Simulation summary

With RPBE, we obtain for the (001) surface of rock-salt ZrC (Fm-3m) (7.1 Å film) a vacuum work function of 3.7 eV. Experimentally, ZrC (Fm-3m) has a work function of 3.5 eV.
With r2SCAN+rVV10, we obtain for a (010)-oriented monoclinic Ta₂VC₃ surface (C2/c, no. 15) (t_film = 13.9 Å) a vacuum work function of 4.2 eV.
Calculations on a two-dimensional structure of monoclinic CrAsSe₄ (P2/m, no. 10) (1L nanosheet) with rev-vdW-DF2 yield a vacuum work function of 5.7 eV.
Calculations on a (101̄0) slab of TiS (thickness ~8 Å, O replacing the outermost S atoms) with DFT (PBE) yield a vacuum work function of 2.6 eV.
Calculations on a (112̄0) slab of TiCu (thickness ~8 Å, W replacing the outermost Ti atoms) with DFT (PBEsol) yield a vacuum work function of 4.4 eV.
With DFT (PBE), we obtain for the (110) surface of MnCoPdNi (Pmm2) (4.3 Å film) a vacuum work function of 4.7 eV.
Calculations on a (010)-oriented monoclinic Mn₂Fe₂Co surface (Cm, no. 8) (t_film = 4.8 Å) with DFT (PBEsol) (remark: doubtful) yield a vacuum work function of 4.1 eV.
With DFT (PBE), we obtain for a (100)-oriented tetragonal LaPd₂As₂ surface (I4/mmm, no. 139) (t_film = 10.6 Å) a vacuum work function of 3.8 eV.
With DFT-LDA, we obtain for a (110)-oriented half-Heusler MgCuSn surface (t_film = 8.7 Å) a vacuum work function of 4.5 eV.
Calculations on the (110) surface of CsCl-type SiRu (Pm-3m) (6.2 Å film) with revPBE yield a vacuum work function of 4.8 eV.
Calculations on the (11-20) surface of Au2Ag (P-3m1) (7.2 Å film) with DFT (PBEsol) yield a vacuum work function of 4.8 eV.
With r2SCAN meta-GGA, we obtain for a (112̄0)-oriented gamma-MoC surface (P6̄m2, no. 187) (t_film = 10.2 Å) a vacuum work function of 4.2 eV. In experiments on MoC (phase not stated), the work function is 3.8 eV.
Calculations on the (001) surface of Nb2W3Mo2 (C2/m) (14.0 Å film) with DFT (PBEsol) yield a vacuum work function of 4.1 eV.
With DFT (PBEsol), we obtain for a (001)-oriented orthorhombic Hf₂NbN₃ surface (Cmcm, no. 63) (t_film = 4.5 Å) a vacuum work function of 3.2 eV.
Calculations on a (112̄0)-oriented hexagonal IrAl₃ surface (P6₃/mmc, no. 194) (t_film = 10.7 Å) with DFT (PBE) yield a vacuum work function of 4.5 eV.
With PBE+D3(BJ), we obtain for a (112̄0)-oriented rhombohedral SnCdTe₂ surface (R3̄m, no. 166) (t_film = 8.6 Å) a vacuum work function of 4.3 eV.